YMo₂W₂Cu₃O₁₂ (C2/m) was studied in MACE-MPA-0 (machine-learned potential), where its volume equals 12 Å^3/atom.
Ru was studied in MACE-MPA-0 (machine-learned potential), where its volume equals 14 Å^3/atom. Experimentally, Ru (P63/mmc) has a volume of 13.57 Å³/atom (diffraction).